When Ga2PN (space group Amm2) is calculated with rev-vdW-DF2, the E_form is 0.0 eV atom⁻¹.
We ran PBEsol on Zr2SnB (space group R-3m) and found that its volume is 19 Å³/atom.
When zircon-type LuVO4 (space group I41/amd) (ε_biax = +3% in the (001) plane) is calculated with HSE12s, the calculated smallest valence-to-conduction band gap at the same k-point is 4.895 eV. In the lab, unstrained LuVO4 (I41/amd) shows a band gap of 3.8 eV (single crystal).
When Pb2Cd2SSe3 (space group Cm) is calculated with MACE-MPA-0 (machine-learned potential), the compression modulus is 49 GPa.
When Ca6HfS8 (space group Fm-3m) is calculated with HSE06, the calculated band-gap energy is 3.3 eV.
When In3Al2N3As2 (space group Cm) is calculated with r2SCAN, the near-Fermi-level density of states (DOS, window half-width ≈ 0.2 eV) is 0.052 states/eV per atom.
We ran HSE06 on Mg2CdZnTe4 (space group Cm) and found that its calculated smallest valence-to-conduction band gap at the same k-point is 2.371 eV.
We ran PBEsol on Cu5Al7 (space group Amm2) and found that its near-Fermi-level density of states (DOS, window half-width ≈ 0.4 eV) is 0.317 states/eV per atom.
When HfZr2VN4 (space group C2) (ferromagnetic order) is calculated with r2SCAN+rVV10 (remark: doubtful: it includes the strain energy of another functional's geometry), the E_form is -1.8 eV atom⁻¹.
When Rh3Cu7 (space group Cm) is calculated with PET-OMat-S (machine-learned potential), the lowest optical phonon frequency at Γ (imaginary shown as negative) is 85.18 1/cm.
When MgHfO3 (space group R-3) is calculated with r2SCAN, the calculated smallest valence-to-conduction band gap at the same k-point is 5.698 eV.
We ran PBEsol on BeZn2SeTe2 (space group P3m1) (remark: doubtful) and found that its static dielectric constant κ is 10.
We ran rVV10 on C16H4F6P2Te2 (space group P-1) and found that its E_form is -0.3 eV atom⁻¹.
We ran PBEsol on Mo3Co3Cu (space group R3m) (at a pressure of 12 GPa) and found that its near-Fermi-level density of states (DOS, window half-width ≈ 0.2 eV) is 1.062 states/eV per atom, its spin polarisation near the Fermi level is -1.45 % and its max. atomic spin moment m_s is 0.706 Bohr magnetons.
We ran rev-vdW-DF2 on MnPdSeS3 (space group Cm) and found that its net magnetization is 0.4 μB per atom.
When Mn (space group P63/mmc) is calculated with MACE-MPA-0 (machine-learned potential), the volume is 11 Å³/atom. In the lab, Mn (I-43m) shows a volume of 12.20 Å³/atom (diffraction).
We ran r2SCAN on Ca6As3P (space group Cm) and found that its calculated smallest valence-to-conduction band gap at the same k-point is 1.816 eV.
When MnFe2Co4Pt2 (space group P3m1) (ε_biax = +1% in the (0001) plane) is calculated with HSE06, the calculated band-gap energy is 0.0 eV.
We ran HSE06 on CeS (space group Fm-3m) and found that its near-Fermi-level density of states (DOS, window half-width ≈ 0.2 eV) is 0.631 states/eV per atom, its average Fermi velocity is 2.235 10⁵ m/s, its isotropic shear modulus μ (Hill approximation) is 54.02 GPa, its Young's modulus (Voigt–Reuss–Hill average) is 137.2 GPa, its elastic stiffness coefficient c11 is 267.2 GPa and its elastic stiffness coefficient c12 is 15.16 GPa.
When LaBiS (space group P4/nmm) is calculated with vdW-DF-cx (remark: doubtful: the k-mesh, or the interpolation on it, may be too coarse), the near-Fermi-level density of states (DOS, window half-width ≈ 0.2 eV) is 0.094 states/eV per atom.
We ran revTPSS on Ca2ZrTiO6 (space group P4/mmm) and found that its calculated band-gap energy is 1.8 eV.
When Y3Mg4Al2 (space group C2/m) is calculated with optPBE-vdW, the volume is 24 Å³/atom.
We ran r2SCAN+SOC on PbCd2SeTe2 (space group P3m1) (at 1 GPa) and found that its electron band mass is 1.28 mₑ.
When Ba2RuFeO6 (space group Fm-3m) (uniaxial [111] strain of -1.5%) is calculated with PET-OMat-S (machine-learned potential), the volume is 13 Å³/atom.